First-principles data

With evGW0@r²SCAN, we obtain for coesite (O2Si) (-2% equibiaxial strain in (100)) a calculated E_g (direct) of 9.693 eV and a 50th-percentile optical transition energy of 17.44 eV. Measurements on unstrained O2Si (P42/mnm) find an optical gap of 8.75 eV (single crystal, 290 K, optical absorption threshold).